In experiments on BN (hexagonal (layered), P63/mmc), the smallest direct gap is 6.42 eV (film, 300 K, photocurrent excitation spectroscopy). With GW (G0W0@PBE), we obtain for w-boron nitride [P63mc, hexagonal] (at a pressure of 8 GPa) a calculated smallest direct gap of 10.29 eV.